Benchmark for trirutile FeTa2O6

Volume: lab: 11.52 Å³/atom (diffraction); 11.58 Å³/atom (diffraction) | calculated: PET-OMat-S (machine-learned potential) 12 Å³/atom; PBE+U 11.99 Å³/atom; DFT-PBE 11.81 Å³/atom; r2SCAN+U+rVV10 11.54 Å³/atom; r2SCAN+U 11.63 Å³/atom; MACE-MPA-0 (machine-learned potential) 12.11 Å³/atom; DFT-PBEsol 11.44 Å³/atom; r2SCAN+rVV10 11.45 Å³/atom; DFT-r2SCAN 11.54 Å³/atom
Lattice constant c: lab: 9.26 Å (tapiolite) | calculated: DFT-r2SCAN 9.148 Å; DFT-PBEsol 9.02 Å; PBE+U 9.277 Å; DFT-PBE 9.137 Å